| compound | space group | case | theory | remark | result | expt. |
|---|---|---|---|---|---|---|
| V6BC3 | #38 | - | PET-OMAD-S (machine-learned potential) | - | G_VRH 199.8 GPa; Hill-averaged Young's modulus 488.1 GPa; Poisson's ratio (Hill) 0.221; v_L (polycrystal) 9.284 km s⁻¹; transverse wave speed c_T in a polycrystalline solid 5.555 km s⁻¹; θ_D from elastic constants 878.6 K | - |
| Ag | Fm-3m | - | AM05 | - | mean magnitude of the group velocity on the Fermi surface 13.94 10⁵ m/s | - |
| hcp Mg | P63/mmc | - | PBE | - | calculated density 1.764 g/cc; ⟨d_NN⟩ 3.180 angstrom; unit cell dimension a 3.193 angstrom; unit-cell edge length c 5.182 angstrom; mean distance d_avg of the 12 nearest atoms from the Mg site 3.186 angstrom | density 1.74 g/cm³ (hex), a = 3.209, c = 5.213 Å (hcp, 293 K) |
| SiBr4 | #14 | +1.5% uniaxial strain along [001] | rev-vdW-DF2 | - | volume per atom 33.0 Å^3/atom | unstrained SiBr4 (P21/c): volume 33.91 Å³/atom (147 K, diffraction) |
| Sb2Se3 | #62 | -0.75% uniaxial strain along [010] | LDA | doubtful: the k-points may have missed a band edge, or a crossing of bands | electron effective mass 0.20 m_e | unstrained Sb2Se3 (Pnma): electron mass 2.2 m_e |
| Hg5STe4 | #160 | - | MACE-MPA-0 (machine-learned potential) | - | formation energy -0.16 eV atom⁻¹ | - |
| Hf2WN3 | #71 | at 12 GPa | revTPSS | - | density of states N(E) averaged over approximately E_F ± 0.2 eV 0.316 states/eV per atom | - |
| rock-salt PbTe | - | -2% uniaxial strain along [001] | GW (G0W0 from PBE) | - | theoretical E_gap 1.11 eV | unstrained PbTe (rock salt, Fm-3m): band gap 0.19 eV (4 K, earlier experiment) |
| ScPbPBr2 | #187 | at 1.5 GPa | LDA | - | volume per atom 31.5 Å^3/atom | - |
| Sn5C4Ge | R3m | +0.75% biaxial strain in the (0001) plane | rev-vdW-DF2 | - | density of states N(E) averaged over approximately E_F ± 0.2 eV 0.184 states/eV per atom; energy relative to the unstrained structure 0.194 meV atom⁻¹; average in-plane normal stress (+ tensile, − compressive) 0.491 GPa | - |
| SnGeSSe | #6 | +3% biaxial strain in the (001) plane, other dimensions held | LDA | doubtful | hole conductivity effective mass (directional harmonic mean) 0.420 m_e | - |
| Ge2STe | #8 | at 4 GPa | r2SCAN | - | volume per atom 22.3 Å^3/atom | - |
| Sc2InGaO6 | #146 | -1% biaxial strain in the (11-20) plane | MACE-MPA-0 (machine-learned potential) | - | volume per atom 11.6 Å^3/atom | - |
| Pt2NiGe2 | Amm2 | - | MACE-MPA-0 (machine-learned potential) | - | volume per atom 15.4 Å^3/atom | - |
| Ge5Si3 | #8 | +2% biaxial strain in the (001) plane | PET-MAD-S 1.6 (machine-learned potential) | - | volume per atom 22.3 Å^3/atom | - |
| TiHfSi4 | F222 | - | WC | - | density of states N(E) averaged over approximately E_F ± 0.2 eV 0.339 states/eV per atom | - |